Simulation summary

KSi2P3 in C2/c by HSE06 -> atomic volume 23 Å³/atom; vs observed: volume 22.44 Å³/atom (296 K, diffraction)
α-KHF2 in I4/mcm by LDA -> atomic volume 12 Å³/atom; vs observed: volume 13.68 Å³/atom (diffraction)
trogtalite (CoSe2) by optB86b-vdW -> atomic volume 16 Å³/atom; vs observed: volume 16.76 Å³/atom (diffraction)
face-centered tetragonal In by r2SCAN -> atomic volume 26 Å³/atom; vs observed: volume 26.14 Å³/atom (diffraction)
Ca3ZrSi2O9 in P21/c by revPBE -> atomic volume 14 Å³/atom; vs observed: volume 13.05 Å³/atom (diffraction)
demicheleite-(Cl) (BiSCl) in Pnma by MS2 -> atomic volume 27 Å³/atom; vs observed: volume 25.33 Å³/atom (diffraction)
paraelectric SbSI by PBEsol -> atomic volume 29 Å³/atom; vs observed: volume 29.73 Å³/atom (diffraction)
half-Heusler HfPtSn by rVV10 -> atomic volume 22 Å³/atom; vs observed: volume 20.94 Å³/atom (diffraction)
CdI2-type TiTe2 by BLYP (remark: it relaxed far from the starting structure) -> atomic volume 58 Å³/atom; vs observed: volume 26.76 Å³/atom (diffraction)
GdAs in Fm-3m by rVV10 -> atomic volume 26 Å³/atom; vs observed: volume 25.08 Å³/atom (diffraction)
Cs2AgBiCl6 double perovskite by r2SCAN+D4 -> atomic volume 31 Å³/atom; vs observed: volume 31.43 Å³/atom (293 K, diffraction)
o-LuFeO3 by BEEF-vdW -> atomic volume 11 Å³/atom; vs observed: volume 10.94 Å³/atom (diffraction)
A15 Cr3Ir by SCAN -> atomic volume 13 Å³/atom; vs observed: volume 12.71 Å³/atom (diffraction)
cubic Na2MoO4 by vdW-DF-cx -> atomic volume 14 Å³/atom; vs observed: volume 13.50 Å³/atom (298 K, diffraction)
full-Heusler Ni2HfSn in Fm-3m by HSE06+D3 -> atomic volume 14 Å³/atom; vs observed: volume 15.19 Å³/atom (diffraction)
LaCuOSe in P4/nmm by optB86b-vdW -> atomic volume 18 Å³/atom; vs observed: volume 18.19 Å³/atom (diffraction)